Computed values

At the r²SCAN level, CaSi [P2₁2₁2₁] shows a mean atomic volume of 23.6 Å³ per atom. Experimentally, CaSi (Cmcm) has a volume of 24.22 Å³/atom (diffraction). According to r2SCAN+rVV10, La2PTe [R-3m] has an ε2^inter(3 eV) of 5.6 and an ε2^inter(5 eV) of 8.8.